First-principles data

Mo3Hf3CN5 (space group P3m1, trigonal)
functional: GGA-PBEsol
remark: doubtful: it includes the strain energy of another functional's geometry
formation energy from the elements: -1.03 eV/atom

Cs5RbBr6 (space group P-3m1)
functional: GGA-PBEsol
formation energy from the elements: -1.90 eV/atom

MoN (space group P63/mmc, hexagonal)
functional: GGA-PBE
formation energy from the elements: -0.40 eV/atom
experiment: MoN (phase not stated): formation enthalpy = -70 kJ/mol, or -0.363 eV/atom

TiW3S4Te4 (space group Pm, monoclinic)
functional: MACE-MPA-0 (machine-learned potential)
remark: doubtful: it includes the strain energy of another functional's geometry
formation energy from the elements: -0.48 eV/atom

wurtzite-stannite SnZnCu2S4
functional: LDA
formation energy from the elements: -0.59 eV/atom
experiment: SnZnCu2S4 (I-4): formation enthalpy = -468 kJ/mol (at 298 K, by reaction calorimetry from simple sulphides)

Li2CrTe2 (space group P-4m2)
functional: rSCAN
remark: doubtful: it includes the strain energy of another functional's geometry
formation energy from the elements: -0.75 eV/atom

CoLuTeSe (space group P3m1, trigonal)
functional: LDA
formation energy from the elements: -0.84 eV/atom

zinc-blende SnC
functional: GGA-PBE
formation energy from the elements: 0.74 eV/atom

SnGe2O6 (space group C222, orthorhombic)
functional: GGA-PBE
remark: doubtful: it includes the strain energy of another functional's geometry
formation energy from the elements: -1.41 eV/atom

ReWS4 (space group P-6m2, hexagonal)
functional: vdW-DF-cx
remark: doubtful: it includes the strain energy of another functional's geometry
formation energy from the elements: -0.73 eV/atom

Ru2WTiN2 (space group P4mm, tetragonal)
functional: LDA
formation energy from the elements: -0.07 eV/atom

MnGeTe2 (space group Pmmm, orthorhombic)
functional: rSCAN
remark: doubtful: it includes the strain energy of another functional's geometry
formation energy from the elements: -0.23 eV/atom